Simulation summary

Formula, Symmetry, Case, Functional, Remark, Result, observed
cubic Re2VNb, Fm-3m, -, GGA-PBEsol, -, lowest zone-center optical phonon frequency (negative if imaginary) 174.6 cm-1; electron mean free path (EMFP) at room temperature 16.48 nm, -
cubic Zr8CN, Fm-3m, -, HSE06, without LO-TO splitting, highest optical phonon frequency at Γ 520 cm-1, -
tetragonal RbLi2PS4, I-42m, -, SOGGA, -, Debye temperature derived from elastic moduli 294.2 K, -
ZnSiN2, R-3m, at 8 GPa, r²SCAN, -, computed band gap 3.1 eV, -
tetragonal ordered Mg0.5Cd0.5PbAs2, I-4, -, r²SCAN, without LO-TO splitting, highest optical phonon frequency at Γ 287 cm-1, -
monoclinic ordered SrSn0.5Si0.5O3, P2_1, -, GGA-PBEsol, -, heat of formation -2.6 eV atom⁻¹, -
Al2TeS, C2/m, -, r²SCAN+D3(BJ)-ATM, -, static dielectric constant κ 8, -
Y3TiN4, Cmmm, -, GGA-PBEsol, -, average volume per atom 13 Å³/atom, -
monoclinic ordered CoPSe0.5S0.5, P2_1, -, HSEsol, -, average volume per atom 13 Å³/atom, -
LaCoAs, I41md, -, SCAN+rVV10, -, heat of formation -1.0 eV atom⁻¹, -
hexagonal Ag3Pt2Sr, P6/mmm, -, r²SCAN, -, product of resistivity and electron mean free path along the c direction 10.09 10⁻¹⁶ Ω m², -
Heusler GaNi2Zr, -, -, PET-OMat-S (machine-learned potential), -, average volume per atom 14 Å³/atom, volume 14.21 Å³/atom (diffraction)